Computed values

compound; symmetry; method; volume per atom [Å³/atom]; measured
HgNiO3; R-3; r2SCAN+U; 11.4; -
monoclinic AgGeKS3; Pc; revTPSS; 25.2; -
ZnCo2O4; P2/m; r2SCAN; 9.5; -
monoclinic GeK2S4Zn; C2/c; HSE06; 27.8; -
monoclinic Ge2Mn4O18Ti3; C2/m; r2SCAN+U; 10.2; -
rhombohedral Ge3LaS3Sb3Se9; R3c; r2SCAN; 26.4; -
γ-O5Ti3; -; r2SCAN+U; 10.9; volume = 10.68 Å³/atom (300 K, diffraction)
orthorhombic GeZr; Cmcm; r2SCAN; 18.8; -
monoclinic AsCuSeTe; C2/m; r2SCAN+rVV10; 24.8; -
RhIr3S6; P-1; HSE06; 15.6; -
tetragonal Se2Ta5; I4/mmm; optB86b-vdW; 18.8; -
cubic AsInPt; F-43m; r2SCAN+rVV10; 20.2; -
ScGa3O5; C2/m; HSE06; 13.4; -
rhombohedral IrMgO6Sr3; R-3c; r2SCAN; 13.5; -
hexagonal LuTe; P-6m2; r2SCAN+rVV10; 27.2; LuTe (Fm-3m): volume = 26.48 Å³/atom (diffraction)
trigonal HgMn2S3; P3m1; r2SCAN; 22.9; -
BeB7P8; F-43m; r2SCAN; 12.0; -
orthorhombic B3BeCo; Pmn2_1; PBEsol; 7.5; -
cubic ordered Sn0.5Ge0.375Si0.125; P-43m; r2SCAN; 28.4; -
monoclinic Li2O2Ti; P2_1/m; r2SCAN; 8.7; -
cubic BCsO4Ti; F-43m; r2SCAN; 15.7; -
monoclinic O38TiW18; C2/m; r2SCAN; 11.1; -
tetragonal ordered Cd0.5Zn0.5S2; P-4; r2SCAN; 21.8; -
monoclinic Al2Ge3O9; C2/c; HSE06; 9.0; -